SCAN run on Ca2IrZnC (P4/mmm), at 20 GPa finished: density of states within about 0.2 eV of the Fermi level = 0.415 states/eV per atom
PET-OMat-S (machine-learned potential) run on CoPt6In (P4/mmm) (remark: not the ground state) finished: formation energy = -0.20 eV/atom
DFT (r2SCAN) run on U2TlSe6 (Immm) finished: volume = 27.8 Å³/atom [measured: volume 26.97 Å³/atom (100 K, diffraction)]
DFT-PBEsol run on Pb4PtSe2Te3 (I4mm) finished: density of states within about 0.2 eV of the Fermi level = 0.252 states/eV per atom
SG4 run on BaAg2Pd (Cmcm), biaxially strained by +1.6% in the (100) plane finished: calculated band gap = 0.00 eV
SevenNet-0 (machine-learned potential) run on Ag3AuHg2O8 (P-1), under uniaxial strain of +2% in the [100] direction, other dimensions fixed finished: energy relative to the unstrained cell = 1.859 meV/atom, uniaxial stress, positive in tension = 2.116 GPa
r2SCAN+rVV10 run on ErTl3 (Pm-3m) (remark: not the ground state) finished: volume = 26.2 Å³/atom [measured: volume 25.32 Å³/atom (diffraction)]
CHGNet 0.3.0 (machine-learned potential) run on high-temperature barium metasilicate, biaxially strained by -2.4% in the (100) plane finished: volume = 16.3 Å³/atom
DFT (LDA) run on 1T-vanadium diselenide finished: density of states within about 0.2 eV of the Fermi level = 0.765 states/eV per atom, mean Fermi velocity = 2.800 10⁵ m/s, spin polarisation near the Fermi level = -0.50 %, largest spin moment on one atom = 0.448 μB
DFT-PBEsol run on W2MnPtNi2 (P4mm), -1.6% biaxial strain in the (100) plane finished: volume = 12.9 Å³/atom
DFT (r2SCAN) run on Pd6Cd (R-3), on the lattice of Pd6In finished: mean distance to the nearest neighbour = 2.684 Å, mean distance from the Cd site to its 8 nearest neighbours = 2.775 Å
DFT (LDA) run on TaMnSe5 (P21/m), spins antiparallel between neighbouring (010) planes finished: magnetic moment = 0.00 μB/atom
DFT-PBEsol run on Zr5Ti3Co2Ag6 (I4mm) finished: volume = 17.2 Å³/atom
WC run on TaRu2Al5 (I4/mmm), at 6 GPa finished: density of states within about 0.2 eV of the Fermi level = 0.628 states/eV per atom
DFT (LDA) run on WInOI4 (C2/m) (remark: doubtful: the average over energy may be far from the value at the Fermi level itself, and can even change the other way) finished: density of states within about 0.2 eV of the Fermi level = 0.686 states/eV per atom
optB88-vdW run on LaIrSn2 (Cmcm), at the lattice parameters of LaIrGa2 finished: density of states within about 0.2 eV of the Fermi level = 0.409 states/eV per atom
DFT (r2SCAN) run on cubic La2O3 (Ia-3) finished: volume = 18.4 Å³/atom [measured: volume 18.62 Å³/atom (diffraction)]
DFT (r2SCAN) run on Pb5S2SeTe2 (I4mm), biaxially strained by +1% in the (110) plane finished: lattice constant a = 4.438 Å, lattice constant c = 32.37 Å, density = 7.470 g/cm³, mean distance to the nearest neighbour = 2.928 Å, shortest distance from Te to its first shell of neighbours = 3.082 Å, longest distance from Te to its first shell of neighbours = 3.649 Å
rigid-ion Morse (force field) run on Ba6TiO8 (Fm-3m) finished: shear modulus (Hill average) = 34.38 GPa, Young's modulus (Hill average) = 86.58 GPa, elastic constant C11 = 121.7 GPa, elastic constant C12 = 28.98 GPa, elastic constant C44 = 28.12 GPa, Poisson's ratio (Hill average) = 0.259
DFT-PBEsol run on ZrNbVN3 (Imm2), -1.6% biaxial strain in the (001) plane finished: lattice constant a = 3.014 Å, lattice constant b = 4.306 Å, lattice constant c = 9.412 Å, density = 7.534 g/cm³, mean distance to the nearest neighbour = 2.110 Å, shortest distance from N to its first shell of neighbours = 2.041 Å
hybrid DFT (HSE06) run on NaBiPb2O6 (C2/m) finished: mean distance from the Pb site to its 5 nearest neighbours = 2.146 Å
r2SCAN+D3(BJ) run on SbSe2 (P-3m1) finished: density = 5.867 g/cm³, mean distance to the nearest neighbour = 2.771 Å, lattice constant a = 3.838 Å, lattice constant c = 6.207 Å, shortest distance from Sb to another atom = 2.771 Å
r2SCAN+rVV10 run on Zr4Ni5Au3Sn4 (P-43m) finished: volume = 16.9 Å³/atom
SevenNet-0+D3(BJ) (machine-learned potential) run on thiophosphoryl fluoride (PSF3) (Pmn21) (remark: doubtful: it relaxed to a cell whose proportions differ from the given one's by over 8%) finished: lowest optical phonon at the zone centre (negative if imaginary) = 50.49 cm⁻¹